First-principles data

- BaCaW2O8 [I-4], at 15 GPa: MACE-MPA-0 (machine-learned potential) volume 13.4 Å³ per atom
- CrBi2SnO6 (chromium bismuth tin oxide) [R3, No. 146]: DFT-PBEsol volume 13.1 Å³ per atom
- PtPdGeSi [Pmc21, No. 26]: DFT-PBEsol volume 15.4 Å³ per atom
- α-sodium tetrahydridoborate [F-43m, No. 216]: DFT-PBEsol volume 9.0 Å³ per atom
- Ru-Cu-Al compound RuCuAl [F-43m, No. 216], (111)-plane biaxial strain: -3%: vdW-DF2 volume 16.4 Å³ per atom
- Nd2CuO4 [I4/mmm], -1.5% biaxial strain in the (001) plane: CHGNet 0.3.0 (machine-learned potential) volume 13.6 Å³ per atom; vs measured: unstrained Nd2CuO4 (I4/mmm): volume = 13.57 Å³/atom (293 K, diffraction)
- AgAlSe2 (silver aluminium diselenide) [Pm, No. 6]: PET-MAD-S 1.6 (machine-learned potential) volume 22.7 Å³ per atom; vs measured: AgAlSe2 (I-42d): volume = 23.83 Å³/atom (diffraction)
- Hg2PbSnS4 (mercury lead tin sulfide) [Cmmm, No. 65]: DFT-PBEsol volume 22.2 Å³ per atom
- hcp yttrium, under an applied pressure of 4.5 GPa: PET-MAD-S 1.6 (machine-learned potential) volume 30.0 Å³ per atom; vs measured: Y (P63/mmc) at ambient pressure: volume = 33.79 Å³/atom (diffraction)
- Ti-Mo compound TiMo [C2/m, No. 12]: DFT (r2SCAN) volume 16.2 Å³ per atom
- Cd2AsBr [P3m1]: DFT-PBEsol volume 30.7 Å³ per atom
- AuSb4 (gold antimonide) [Ccce, No. 68]: PET-MAD-S 1.6 (machine-learned potential) (remark: doubtful: it relaxed to a cell whose proportions differ from the given one's by over 8%) volume 27.0 Å³ per atom
- corundum-type dititanium trioxide: DFT (LDA) volume 9.9 Å³ per atom; vs measured: volume = 10.44 Å³/atom (diffraction)
- ordered In0.5Sc0.25Al0.25N [P3m1, No. 156]: SevenNet-0 (machine-learned potential) volume 14.3 Å³ per atom
- HfWO5 (hafnium tungsten oxide) [I4mm, No. 107]: DFT-PBEsol volume 19.2 Å³ per atom
- ZrNbF6 (zirconium niobium fluoride) [Fm-3m, No. 225], (111)-plane biaxial strain: -0.5%: PW91 volume 18.2 Å³ per atom